DFT results

With PET-OMAD-S (machine-learned potential), we obtain for triclinic AgSrI6 [P-1] a volume of 41.7 Å³ per atom.

With PET-OMAD-S (machine-learned potential), we obtain for tetragonal indium arsenate [I41/amd] a volume of 12.4 Å³ per atom.

With r²SCAN, we obtain for hexagonal ZrTi5 [P-62m] a volume of 18.3 Å³ per atom.

Calculations on tetragonal NiLaAs [I41md] with HSE yield a volume of 20.4 Å³ per atom.

Calculations on LiCdSb [F-43m] with r²SCAN yield a volume of 24.9 Å³ per atom.

With r²SCAN+rVV10, we obtain for hexagonal lanthanum lutetium oxide [P63/mmc] a volume of 16.0 Å³ per atom.

With rigid-ion Morse (force field), we obtain for orthorhombic TiGeSi2O8 [Immm] (+0.8% equibiaxial strain in (001)) a volume of 9.2 Å³ per atom.

With r²SCAN, we obtain for Au4ZrS4 [I-42m] a volume of 22.7 Å³ per atom.

Calculations on trigonal CdPb5S5Se [P3m1] with LDA yield a volume of 24.1 Å³ per atom.

Calculations on monoclinic Hg2Cu4SiGeS8 [Pm] with r²SCAN+rVV10 yield a volume of 19.3 Å³ per atom.

With r²SCAN, we obtain for rhombohedral AlGaY3Sb5 [R3m] a volume of 36.4 Å³ per atom.

Calculations on tetragonal Al2BaGe2 [I4/mmm] with GGA-PBEsol yield a volume of 22.5 Å³ per atom. Experimentally, Al2BaGe2 (I4/mmm) has a volume of 23.56 Å³/atom (diffraction).

With MACE-MPA-0 (machine-learned potential), we obtain for CsGaTe2 [C2/c] a volume of 44.3 Å³ per atom.

Calculations on half-Heusler lithium zinc phosphide (under 3 GPa pressure) with PET-MAD-S 1.6 (machine-learned potential) yield a volume of 14.9 Å³ per atom. When LiZnP (F-43m) at ambient pressure is measured, the volume is 16.08 Å³/atom (diffraction).

With Tersoff (force field), we obtain for tetragonal Si7C [P-4m2] a volume of 17.1 Å³ per atom.

With GGA-PBEsol, we obtain for monoclinic Sc6Si2Te3Se [C2] (remark: doubtful: it relaxed to a cell whose proportions differ from the given one's by over 8%) a volume of 22.1 Å³ per atom.

With MACE-MPA-0 (machine-learned potential), we obtain for K3NaMoWO8 [P3m1] (+1% uniaxial strain along [11-20]) (remark: doubtful: the cells may differ in a second way, such as a distortion that only some of them made, so their differences needn't come from the stated change) a volume of 18.7 Å³ per atom.

Calculations on rhombohedral LaKO2 [R-3m] with LDA yield a volume of 17.7 Å³ per atom. In the lab, it shows a volume of 18.49 Å³/atom (diffraction).

With r²SCAN, we obtain for Mg2SiO4 [Cmc21] (at 5 GPa) a volume of 8.5 Å³ per atom. As measured, Mg2SiO4 (Pnma) at ambient pressure has a volume of 10.34 Å³/atom (diffraction).

With PET-OMat-S+D3(BJ) (machine-learned potential), we obtain for monoclinic Bi4SOSe2Cl4 [Cm] (+1.5% uniaxial deformation along [001]) (remark: doubtful: it relaxed to a cell whose proportions differ from the given one's by over 8%) a volume of 27.0 Å³ per atom.

Calculations on Cr3Si-type RhNb3 (-1% equibiaxial strain in (111)) with GGA-PBEsol yield a volume of 16.5 Å³ per atom. In the lab, unstrained RhNb3 (Pm-3n) shows a volume of 16.73 Å³/atom (diffraction).

With LDA, we obtain for In3AlAs4 [I-42m] a volume of 25.9 Å³ per atom.

With HSE, we obtain for trigonal HgCdMg2Te4 [P3m1] (+2% equibiaxial strain in (0001)) a volume of 35.4 Å³ per atom.

With rev-vdW-DF2, we obtain for Z-phase CrTaN (+0.5% equibiaxial strain in (100)) a volume of 11.1 Å³ per atom.